Hf₂AgCu(110) (P4mm, No. 99) (9.4 Å slab) was studied in HSE06 hybrid DFT, where its work function equals 4.29 eV.
Ba2AuSe (Cmcm) was studied in r2SCAN meta-GGA, where its a-axis lattice constant equals 4.586 Å, its cell parameter along the b axis equals 25.98 Å and its c-axis lattice parameter equals 4.787 Å.
GaAlS₂Se (Cm, No. 8) was studied in r2SCAN meta-GGA, where its a-axis lattice constant equals 12.43 Å, its cell parameter along the b axis equals 3.752 Å and its c-axis lattice parameter equals 5.479 Å.
Within r²SCAN+D3(BJ), the (11-20) surface of BaSrPdAl (R3m) (8.8 Å film) is found to have a surface energy of 0.65 J/m^2.
Within HSEsol, substitutional Pt on the Ir site (PtIr) in La₂MnIr₃ (R3̄m, No. 166) (1 in every 12 substituted) is found to have a D(E) averaged from about 0.4 eV below to about 0.4 eV above EF of 0.493 states/eV per atom, a spin polarization P close to the Fermi level of 4.34 %, a total spin magnetic moment of the cell of 16.28 μB and a largest atomic spin magnetic moment of 4.158 μB.
Within mBEEF, the (110) surface of Hf3Pd5 (P4/mmm) (4.8 Å film) is found to have a calculated band gap of 0.00 eV.
The (101) surface of Zr5Ag (P4/mmm) (6.1 Å film) was studied in HSE06 hybrid DFT (remark: doubtful: it includes the strain energy of another functional's geometry), where its surface energy equals 1.77 J/m^2.
Hf₅TiN₆ (R32, No. 155) was studied in r2SCAN meta-GGA, where its a-axis lattice constant equals 5.391 Å and its c-axis lattice parameter equals 16.16 Å.
Within r2SCAN meta-GGA, Ca2Pd2Ag (C2/m) is found to have an a-axis lattice constant of 9.548 Å, a cell parameter along the b axis of 5.767 Å and a c-axis lattice parameter of 4.487 Å.
Within LC-ωPBE, LaYSc₂O₈ (Cm, No. 8) is found to have a median photon energy of the optical transitions of 16.77 eV.
Within TASK, α-LiN₃(010) (6.6 Å slab) is found to have a calculated band gap of 5.49 eV.
Substitutional W on the vanadium site (W_{V}) in VCuAl (P4/nmm, No. 129) (1 in every 8 substituted) was studied in DFT-LDA, where its D(E) averaged from about 0.4 eV below to about 0.4 eV above EF equals 0.548 states/eV per atom.
I substituting for Br in Rb2CdCl2Br2 (I4/mmm) (1 in 10) was studied in DD-r²SCANH, where its calculated widest band gap in the vicinity of the Fermi level equals 5.584 eV and its calculated energy gap between occupied and unoccupied states equals 5.584 eV.
Within TM, a neutral Si vacancy in SnGe2SiSe8 (P-4) (48-atom cell, from the pure elements) (remark: doubtful: it includes the strain energy of another functional's geometry) is found to have a formation enthalpy of 3.75 eV.
PdCuSn(001) (I4/mmm, No. 139) (20.3 Å slab) was studied in PET-MAD-S 1.6 (machine-learned potential), where its surface energy equals 0.82 J/m^2.
Substitutional Zn on the Sn site (ZnSn) in Sr₂SnO₄ (P4₂/ncm, No. 138) (1 in every 4 substituted) was studied in r²SCAN+rVV10 (remark: doubtful: the moment doesn't fit the electron count, so bands are partly filled on this k-mesh), where its total spin magnetic moment of the cell equals 1.778 μB and its largest atomic spin magnetic moment equals 0.397 μB.
Sr₆AsP₂At₃ (C2/m, No. 12) was studied in LAK, where its ΔHf equals -1.62 eV/atom.
MoFePt14 (P4/mmm) was studied in PBEsol+DMFT (remark: doubtful: differences from other cells or methods may come from unequal k-meshes, smearings or other settings), where its largest long-lived d-shell local moment in the paramagnetic state equals 2.709 μB and its max. instantaneous d moment equals 2.851 μB.
In₂Ga₃As₃Sb₂ (Cm, No. 8) was studied in HSE06 hybrid DFT, where its calculated band gap equals 0.36 eV.
Within HSE06 hybrid DFT, substitutional Hf on the Sc site (HfSc) (site 2 of 2) in Sc₆GeSe₂S₃ (C2/m, No. 12) (1 in every 18 substituted) (remark: doubtful: it includes the strain energy of another functional's geometry) is found to have a ΔE_sub of 1.37 eV.
Within HSE06 hybrid DFT, Rh₂MnSe₆ (P1̄, No. 2) is found to have a net magnetic moment μ of 0.29 μB/atom.
Within optB86b-vdW, substitutional In on the Ge site (InGe) (next to 1 Ge and 3 Si) in SnGeSi₄ (P3m1, No. 156) (1 in every 6 substituted) (remark: doubtful: it includes the strain energy of another functional's geometry) is found to have a ΔE_sub of 0.46 eV.
Within AM05, a neutral H interstitial in Ba2AgZn3In4 (P-4m2) (30-atom cell) is found to have a D(E) averaged from about 0.4 eV below to about 0.4 eV above EF of 0.484 states/eV per atom.
Within BEEF-vdW, W₂Mo₂Co(010) (Cm, No. 8) (9.4 Å slab) is found to have a D(E) averaged from about 0.2 eV below to about 0.2 eV above EF of 1.013 states/eV per atom, a spin polarization P close to the Fermi level of -15.27 % and a largest atomic spin magnetic moment of 1.365 μB.
Within evGW0@PBEsol, CdZnSSe (P4̄m2, No. 115) is found to have a calculated widest band gap in the vicinity of the Fermi level of 1.759 eV and a calculated energy gap between occupied and unoccupied states of 1.759 eV. Experiment gives Cd0.5Zn0.5S0.5Se0.5 (wurtzite, P63mc) a band gap of 2.43 eV (film, 300 K, optical transmission).
LiCa4Sc3 (Cmmm) was studied in r2SCAN meta-GGA, where its D(E) averaged from about 0.4 eV below to about 0.4 eV above EF equals 1.575 states/eV per atom, its Voigt–Reuss–Hill shear modulus equals 7.71 GPa, its Young's modulus (Voigt–Reuss–Hill average) equals 20.99 GPa, its frequency of the highest optical mode at Γ in the computed cell equals 259.5 cm^-1, its Poisson's ratio νH in the Hill approximation equals 0.361 and its speed of sound (longitudinal, polycrystalline) equals 4.254 km s⁻¹.
Substitutional Hf on the Zr site (HfZr) in ZrMnP (Pnma, No. 62) (dopant: Hf, 12.5%) was studied in DFT (PBEsol), where its D(E) averaged from about 0.4 eV below to about 0.4 eV above EF equals 0.543 states/eV per atom, its spin polarization P close to the Fermi level equals -22.30 %, its total spin magnetic moment of the cell equals 14.87 μB and its largest atomic spin magnetic moment equals 1.883 μB.
Within DFT (PBEsol), a neutral Ru vacancy defect (Va_{Ru}) in MgVRuCo (F4̄3m, No. 216) (simulation box of 32 atoms) (remark: doubtful: the average over energy may be far from the value at the Fermi level itself, and can even change the other way) is found to have a D(E) averaged from about 0.4 eV below to about 0.4 eV above EF of 0.558 states/eV per atom.
Within PET-OMAD-S (machine-learned potential), a neutral Nb antisite on the Ta site (NbTa) (site 3 of 3) in TiTa₃Nb₂C₃ (P3m1, No. 156) (36-atom cell, chemical potentials of the pure elements) is found to have a formation enthalpy of 0.15 eV.
TaSn(001) (P2₁3, No. 198) (8.1 Å slab) was studied in rMS-RPBEl (remark: doubtful: it includes the strain energy of another functional's geometry), where its surface energy equals 1.42 J/m^2.
K₂CdGeO₄ (I4̄, No. 82) was studied in HISS, where its calculated band gap equals 4.91 eV.
Substitutional Si on the Sn site (SiSn) (5-fold site) in Ba₂Pd₄AuSn₃ (P4̄m2, No. 115) (dopant: Si, 8.33%) was studied in r2SCAN meta-GGA, where its D(E) averaged from about 0.4 eV below to about 0.4 eV above EF equals 0.496 states/eV per atom.